1. As5Ga3In2 (100) (space group C2), 18.5 Å slab: DFT-PBEsol valence band maximum below the vacuum level 4.77 eV
2. copper indium diselenide (11-20) (space group P3m1), 4.1 Å slab: DFT-PBEsol valence band maximum below the vacuum level 5.05 eV; vs experimental value: CuInSe2 (I-42d): ionisation energy = 5.65 eV (single crystal, (011) face, photoelectron spectroscopy)
3. Ba2YTaO6 (space group Fm-3m), (110) surface, 6.0 Å film: PBE0@PBE valence band maximum below the vacuum level 6.52 eV
4. α-quartz silica (0001), 5.5 Å slab: DFT (LDA) valence band maximum below the vacuum level 8.56 eV; vs experimental value: SiO2 (amorphous): ionisation energy = 9.4 eV
5. Br3Cl3Cr2, atomically thin sheet: MS2 (remark: doubtful) valence band maximum below the vacuum level 6.98 eV
6. GaAl2N3 (space group Imm2), (010) surface, 9.4 Å film: PBE+D3(BJ) valence band maximum below the vacuum level 5.68 eV
7. HfZrSe4 (space group C2/m), sheet, 3 layers: r2SCAN+rVV10 valence band maximum below the vacuum level 5.81 eV
8. AlAsInP (11-20) (space group R3m), 8.2 Å slab: DFT-PBEsol valence band maximum below the vacuum level 5.34 eV